DFT results

Compound & Space group & Case & measured & Method & Result \\
\hline
rock-salt LaS & Fm-3m & at 1 GPa & LaS (Fm-3m) at ambient pressure: resistivity 25 μΩ cm (295 K) & DFT-PBEsol & ρ(300 K) 14 uOhm cm \\
Ta2NbN3 & R32 & - & - & DFT-r2SCAN & atomic volume 11 A^3/atom \\